{"formula": "ScBiO3", "sg": "C2/m", "xc": "sX-LDA", "calculated band gap [eV]": 3.0}
{"formula": "YAgOSe", "sg": "R-3m", "xc": "PBEsol", "lowest optical phonon at the zone centre (negative if imaginary) [cm⁻¹]": 76.08}
{"formula": "β-Nb2C", "sg": "P-31m", "xc": "mBEEF", "volume [Å³ per atom]": 14}
{"formula": "ordered SrS0.5Se0.5", "sg": "R-3m", "xc": "r2SCAN-L", "energy relative to the P4/mmm structure [meV/atom]": -8.50}
{"formula": "orthorhombic silicon disulfide", "sg": "Ibam", "case": "uniaxially strained by -1.5% along [010]", "xc": "r2SCAN+D3(BJ)", "volume [Å³ per atom]": 24, "lab value": "unstrained SiS2 (Ibam): volume = 24.65 Å³/atom (diffraction)"}
{"formula": "MgSc2O4", "sg": "Imma", "xc": "DD-RSH-CAM", "calculated band gap [eV]": 7.9}
{"formula": "Li2YSbTe3Se", "sg": "Pm", "xc": "r²SCAN", "mean electronic relative permittivity": 10.06, "long-wavelength refractive index (mean over directions)": 3.172}
{"formula": "K3TaS2Se2", "sg": "Fmm2", "xc": "PET-OMAD-S (machine-learned potential)", "lowest optical phonon at the zone centre (negative if imaginary) [cm⁻¹]": 51.52}
{"formula": "ZrCu2Zn", "sg": "Fm-3m", "xc": "PBEsol+SOC", "lowest optical phonon at the zone centre (negative if imaginary) [cm⁻¹]": 139.4}
{"formula": "Rb2PdF6", "sg": "P-3m1", "xc": "BLYP", "calculated smallest direct gap [eV]": 2.030}
{"formula": "Mg6In2N", "sg": "Fm-3m", "xc": "HSE06", "formation energy [eV per atom]": -0.2}
{"formula": "ordered In0.8Al0.2As0.6Sb0.4", "sg": "R3m", "xc": "MACE-MPA-0 (machine-learned potential)", "remark": "without LO-TO splitting", "highest zone-center phonon frequency [cm⁻¹]": 274}
{"formula": "Pd2Co5NiGe4", "sg": "Fmm2", "xc": "PBEsol", "net magnetic moment [μB per atom]": 0.3}
{"formula": "MoSnS3Se", "sg": "C2/m", "case": "with the lattice vectors of ZrSnS3Se", "xc": "PBEsol", "calculated band gap [eV]": 0.0}
{"formula": "Ag3TeSe3Br", "sg": "R3m", "xc": "r²SCAN", "formation energy [eV per atom]": -0.2}
{"formula": "CdZn2SeTe2", "sg": "P2", "case": "uniaxially strained by +2.4% along [010]", "xc": "HSE06", "volume [Å³ per atom]": 26}